First-principles data

compound, space group, case, theory, remark, result, lab value
Cs2Mn3S4, "Ibam, orthorhombic", -, r2SCAN+rVV10, -, formation energy -1.34 eV per atom, -
BaLaCrO4, Cmc21, -, r2SCAN+U, -, formation energy -3.09 eV per atom, -
PbCrS2Cl, "Pnma, orthorhombic", -, GGA-PBE, -, formation energy -0.73 eV per atom, -
YPd3Be, "Pm-3m, cubic", -, r²SCAN, -, atomic volume 16.3 Å³/atom, -
Sc3MgFe2Si4, Cm, -, r²SCAN, -, atomic volume 16.3 Å³/atom, -
SrRu2As2, "I4/mmm, tetragonal", -, r2SCAN+rVV10, -, shear modulus of elasticity 46 GPa; elastic modulus (E) 118 GPa, -
SmAg4In, F-43m, compare: mixture, PBEsol against the same mixture, -, energy above the competing phase assemblage at the GGA-PBEsol level -4 meV/atom, -
BeSO4, F-43m, -, r²SCAN, -, atomic volume 14.8 Å³/atom, BeSO4 (I-4): volume 11.59 Å³/atom (diffraction)
3R-CuFeO2, -, -, r2SCAN+U+rVV10, -, largest site-resolved magnetic moment 3.98 μ_B; saturation magnetisation μ_0M_s 0.00 T; min(E_non-FM) − EFM -10 meV per magnetic atom, "ordered moment 4.4 μB (for Fe, by neutron diffraction), saturation moment per atom 1.25 μB (delafossite, rhombohedral, powder, in a saturating field, 8 K, pulsed-field magnetization)"
Cs2NaCrI6, "P-3m1, trigonal", -, r2SCAN+rVV10, -, magnetic moment per atom 0.00 μB/atom, -
Li2TiO3, "C2/m, monoclinic", -, GGA-PBE, -, formation energy -2.64 eV per atom, "Li2TiO3 (C2/c): formation enthalpy -1670.7 kJ/mol, or -2.8859 eV/atom (298.15 K)"
CoNiGe, P63/mmc, -, r²SCAN, -, largest site-resolved magnetic moment 1.08 μ_B; saturation magnetisation μ_0M_s 0.00 T; absolute spin polarisation at the Fermi level 0.0 %; min(E_non-FM) − EFM -24 meV per magnetic atom, -
Rb2SrO4, "I-42d, tetragonal", -, "the learned potential PET-MAD, at its own relaxed structure and not DFT's", -, MLIP-relaxed volume 18.91 Å³/atom; formation energy calculated with a machine-learned force field (MLFF) -1.664 eV per atom; energy relative to competing phases (MLIP) -40 meV/atom, -
Li3Pr2Mg5Bi6, "R3m, rhombohedral", -, r²SCAN, 4f moments left out, magnetic moment per atom 0.00 μB/atom, -
Ag2SnTe3, "Imm2, orthorhombic", -, r²SCAN, -, magnetic moment per atom 0.00 μB/atom, -
Fe4B, P4/mbm, -, r²SCAN, -, calculated energy band gap 0.00 eV, -
Rb3BO3, "P-62m, hexagonal", -, rev-vdW-DF2, -, atomic volume 55.0 Å³/atom, -
Ca2MnCoSi2, "P4/nmm, tetragonal", -, r²SCAN, -, magnetic moment per atom 0.00 μB/atom, -
Mg2BiI, "P-3m1, trigonal", -, r2SCAN+rVV10, -, atomic volume 30.8 Å³/atom, -
NiMnS2, "Pnnm, orthorhombic", -, r²SCAN, -, calculated density 4.76 g/cm^3; crystal binding energy relative to isolated atoms 4.21 eV per atom, -
LuCuSe2, P3m1, -, r²SCAN, -, magnetic moment per atom 0.00 μB/atom, -
BiOF, "Pbcm, orthorhombic", -, HSE, -, atomic volume 15.0 Å³/atom, BiOF (P4/nmm): volume 14.66 Å³/atom (diffraction)
NiZnB, Cmcm, -, r²SCAN, -, calculated density 7.55 g/cm^3; ΔE vs. competing phases 78 meV/atom; crystal binding energy relative to isolated atoms 4.24 eV per atom; DOS at the Fermi level 0.22 per eV per atom, -
LaAuO2(SeO4), "P-1, triclinic", -, r2SCAN+rVV10, -, calculated density 6.19 g/cm^3; crystal binding energy relative to isolated atoms 4.58 eV per atom, -
Rb3AuH5, I4/mcm, -, r²SCAN, -, net Bader charge of hydrogen -0.40 e, -
K3NaAt4, Pm-3m, -, r²SCAN, -, magnetic moment per atom 0.00 μB/atom, -
NaCr2F6, P21, -, r2SCAN+U, -, atomic volume 12.9 Å³/atom, -
CdHfN2, "P3m1, trigonal", -, r²SCAN, -, formation energy -0.97 eV per atom, -
Cs2PbCuF6, "I4/mmm, tetragonal", -, r²SCAN, -, calculated density 5.89 g/cm^3; crystal binding energy relative to isolated atoms 3.86 eV per atom, -
PbEu2I6, "R-3m, rhombohedral", -, "r2SCAN+U, with Eu²⁺ and U = 5 eV", -, energy position of the first unoccupied 4f state from r²SCAN+U 10.5 eV; highest filled 4f level in r2SCAN+U 0.2 eV, -
Cs2Pb2S3, "Cm, monoclinic", -, r²SCAN, -, formation energy -0.95 eV per atom, -
Na2LiBr3, Cmc21, -, GGA-PBE, -, calculated energy band gap 3.93 eV, -